DFT results

compound, symmetry, system, functional, remark, result, observed
AgAlSe2, P42/m, -, PBEsol, -, single-crystal elastic constant C33 46.30 GPa; single-crystal elastic constant C44 2.03 GPa; isotropic Poisson ratio (VRH) 0.302; polycrystalline longitudinal elastic wave velocity vl 2.029 km/s; vt (polycrystal) 1.080 km/s; Debye temperature from elastic constants 118.2 K, -
AlB2-type TaB2, P6/mmm, -, vdW-DF-cx, -, D(E) averaged from about 0.4 eV below to about 0.4 eV above EF 0.335 states/eV per atom, -
Ca2CdTe3, P-3m1, -, PBEsol, -, single-crystal elastic constant C13 31.71 GPa; single-crystal elastic constant C33 70.51 GPa; single-crystal elastic constant C44 23.87 GPa; isotropic Poisson ratio (VRH) 0.290; polycrystalline longitudinal elastic wave velocity vl 3.727 km/s; vt (polycrystal) 2.026 km/s, -
Hf4GaGeC2, P-6m2, -, HSE06, -, D(E) averaged from about 0.2 eV below to about 0.2 eV above EF 0.272 states/eV per atom, -
Zr2CAs, P63/mmc, -, rev-vdW-DF2, -, formation energy per atom -1.08 eV/atom, -
Mg3PCl3, Pm, -, r²SCAN, -, effective mass of electrons 0.36 m_e, -
CdZrGeO5, C2/c, -, HSE06, -, formation energy per atom -2.27 eV/atom, -
Sn2P2Te5, P-3m1, on the lattice of Ge2P2Te5, r2SCAN+rVV10, -, average nearest-neighbour interatomic distance 2.867 angstrom; mean distance d_avg of the 6 nearest atoms from the Sn site 3.048 angstrom, -
Cd2HgZnSe3S, Pmm2, -, PBEsol, -, vt (polycrystal) 1.719 km/s; Debye temperature from elastic constants 194.9 K, -
BeZn3SeTeS2, Pmm2, -, HSE06, -, calculated Eg 2.04 eV, -
Rb2CdSnBr6, R3, -, AM05, -, volume per atom 35.3 Å3/atom, -
CdPb2S3, Immm, -0.8% biaxial strain in the (001) plane, PBEsol, without LO-TO splitting, highest optical phonon frequency at Γ 236 1/cm, -
Ti4GaSn, C2/m, -, PBEsol, -, volume per atom 16.8 Å3/atom, -
PdCu, R-3m, -, r²SCAN, -, e-ph resistivity at 300 K (I ∥ ab) 2.913 μΩ cm; phonon resistivity ρph parallel to c at T = 300 K 2.817 μΩ cm; λ 0.126; conduction-electron mean free path at 300 K 34.65 nm, "PdCu (Pm-3m): resistivity 5.48 μΩ cm (polycrystal, 295 K, resistometry)"
AlPS3Se, P1, -, r²SCAN, -, calculated Eg 2.35 eV, -
Rh2CdIn, P4/mmm, -, AM05, -, D(E) averaged from about 0.2 eV below to about 0.2 eV above EF 0.361 states/eV per atom; ⟨vF⟩ 5.567 10⁵ m/s, -
Sr3Zn3BiAs2H3, R3, at 10 GPa, PBEsol, -, lowest optical phonon frequency at Γ (imaginary shown as negative) 79.38 1/cm, -
LaMgGa2Al, I-4m2, -, r²SCAN, -, e-ph resistivity at 300 K (I ∥ ab) 48.09 μΩ cm; phonon resistivity ρph parallel to c at T = 300 K 32.54 μΩ cm; λ 0.587; conduction-electron mean free path at 300 K 5.291 nm, -
SnSi4C, Imm2, -, HSE06, -, calculated Eg 0.00 eV, -
Ca2ZnAs2, Cmc21, -, r²SCAN, -, formation energy per atom -1.17 eV/atom, -
SnZn4Se4Te, R3m, -, r2SCAN+rVV10, -, volume per atom 26.2 Å3/atom, -
YGe2NbO8, I-4m2, -, v2-sregTM, -, effective mass of electrons 2.10 m_e, -
GeS, P213, -, BLYP, -, volume per atom 26.4 Å3/atom, GeS (Pnma): volume 20.54 Å³/atom (diffraction)
MgHgZn2Se4, P-4m2, -3% biaxial strain in the (001) plane, HSE06, -, lowest optical phonon frequency at Γ (imaginary shown as negative) 28.65 1/cm, -
Nb5Pd, Cmmm, +1% biaxial strain in the (010) plane, PBEsol, -, lowest optical phonon frequency at Γ (imaginary shown as negative) 107.2 1/cm, -
LiHSe, Cc, +0.8% uniaxial strain along [001], HSE06, -, calculated Eg^dir 3.856 eV; total energy per atom referenced to zero strain 0.097 meV atom⁻¹; uniaxial normal stress (compression negative) 0.208 GPa, -
Sc3PdO, I4/mcm, -, SCAN+rVV10, doubtful: it includes the strain energy of another functional's geometry, formation energy per atom -1.83 eV/atom, -
LuSi2TaO8, I-4m2, on the lattice of LaSi2TaO8, B1WC, -, calculated Eg 4.51 eV, -
InB4P4Sb, I-4, -, r²SCAN, -, lowest optical phonon frequency at Γ (imaginary shown as negative) 138.6 1/cm; average lattice thermal conductivity at 300 K 49.67 W/(m·K); phonon thermal conductivity κph in the plane normal to c at 300 K 47.95 W/(m·K); κL along the c axis at 300 K 53.13 W/(m·K); direction-averaged lattice contribution to the thermal conductivity at 300 K with every element isotopically pure 50.78 W/(m·K), -
Sc2Ni2Si, Immm, -0.75% biaxial strain in the (001) plane, LDA, -, volume per atom 14.4 Å3/atom, -
SiF4, I-43m, at 6 GPa, HSE06+D3, -, calculated Eg 10.42 eV, -
TaVRh2, P4/mmm, -, HSE06, -, D(E) averaged from about 0.4 eV below to about 0.4 eV above EF 0.717 states/eV per atom; highest Γ-point phonon frequency of the simulation cell 254.1 1/cm; enthalpy of mixing ΔH_mix from the P4/mmm end members VRh and TaRh -31.81 meV atom⁻¹, -